How well do first-principles methods describe CsGdZnTe3 (Cmcm)?

Volume: calculated: r²SCAN 37.4 Å³/atom; r²SCAN+rVV10 36 Å³/atom; AM05 36.68 Å³/atom; LDA 33.57 Å³/atom; B3LYP 40.37 Å³/atom; PBE+D3 35.36 Å³/atom; PBE 38.2 Å³/atom; PBEsol 35.35 Å³/atom; r²SCAN+D3 36.15 Å³/atom; RPBE 41 Å³/atom; r²SCAN+D4 36.65 Å³/atom; r²SCAN0 37.39 Å³/atom; HSE06 37.8 Å³/atom; PBE0 37.78 Å³/atom | lab: 35.98 Å³/atom (153 K, diffraction)
Density: calculated: r²SCAN 5.46 g/cm³; r²SCAN+rVV10 5.68 g/cm³; PBE 5.35 g/cm³; HSE06 5.41 g/cm³ | lab: 5.679 g/cm³ (orthorhombic, 153 K, calculated from X-ray cell)
Band gap: calculated: r²SCAN+rVV10, corrected for spin-orbit coupling 1.54 eV; HISS, on the r²SCAN+rVV10 structure 2.36 eV; r²SCAN 1.77 eV; AM05 0.93 eV; r²SCAN0, on the r²SCAN+rVV10 structure 2.98 eV; LDA 0.90 eV; PBE0 2.87 eV; HSE06 2.11 eV; LAK, on the r²SCAN+rVV10 structure 1.87 eV; PBEsol 0.93 eV; mBJ, on the r²SCAN+rVV10 structure 1.06 eV; PBE 0.95 eV; TASK, on the r²SCAN+rVV10 structure 2.32 eV; r²SCAN+D4 1.84 eV | lab: 2.12 eV (orthorhombic, approximate)